{"compound": "MnTe2", "space_group": "Pa-3, #205", "method": "DFT (PBE)", "total magnetic moment per atom [μ_B/atom]": 1.1}
{"compound": "hexagonal CdTe", "method": "DFT (PBE)", "computed minimum direct band gap [eV]": 0.646, "observed": "CdTe (P63mc): band gap 1.47 eV (film, UV-Vis absorption)"}
{"compound": "L11 CuNi", "system": "point defect Ni(Cu)[0], 32-atom supercell", "method": "DFT (r2SCAN)", "remark": "doubtful", "density of states within about 0.4 eV of the Fermi energy [states/eV per atom]": 0.816}
{"compound": "VCrO2Cl2", "space_group": "Pmm2", "system": "sheet, 3 layers", "method": "rev-vdW-DF2", "remark": "doubtful", "WF [eV]": 5.6}